First-principles data

ZnMoO4 (I41/a, tetragonal)
functional: r²SCAN50
calculated energy band gap: 6.34 eV
experiment: ZnMoO4 (wolframite, P2/c): band gap 3.22 eV

PdTeO3 (P21/m, monoclinic), (001)-plane biaxial strain: -0.5%
functional: DFT (LDA)
calculated energy band gap: 0.37 eV

ordered NbGa0.5Al1.5 (R-3m, rhombohedral)
functional: PBEsol+DMFT
calculated energy band gap: 0.00 eV

Ba4PbTe5 (I4/mmm)
functional: DFT-HSE06
calculated energy band gap: 1.97 eV

Sn2SiGeO8 (I-4m2)
functional: DFT (LDA)
calculated energy band gap: 1.73 eV

AgAlSiS4 (I-4, tetragonal), (001)-plane biaxial strain: +1%
functional: DFT-HSE06
calculated energy band gap: 3.99 eV

ZnAl2Se4 (I-42m, tetragonal)
functional: LC-ωPBE
calculated energy band gap: 7.79 eV
experiment: ZnAl2Se4 (I-4): band gap 3.52 eV (at 13 K, by optical spectroscopy, on a single crystal)

Pb4PBiO (I4mm, tetragonal)
functional: LAK
calculated energy band gap: 0.00 eV

SrNiAuAg (R3m, rhombohedral)
functional: DFT-PBEsol
calculated energy band gap: 0.00 eV

Ru2Si3 (I4/mmm), on the lattice of Ru2Al3
functional: DFT-r2SCAN
calculated energy band gap: 0.00 eV
experiment: unstrained Ru2Si3 (Pbcn): band gap 1.1 eV (300 K)

ZnGeN2 (R3m, rhombohedral)
functional: DFT-HSE06
calculated energy band gap: 0.55 eV
experiment: ZnGeN2 (orthorhombic, Pna21): band gap 3.3 eV

ordered Hf0.5Zr0.5Mo2 (F-43m, cubic)
functional: MS2
calculated energy band gap: 0.00 eV